Calculated properties

barium monoferrite (space group No. 173) | r2SCAN | volume 15.9 Å³ per atom [observed: BaFe2O4 (Cmc21): volume = 15.40 Å³/atom (diffraction)]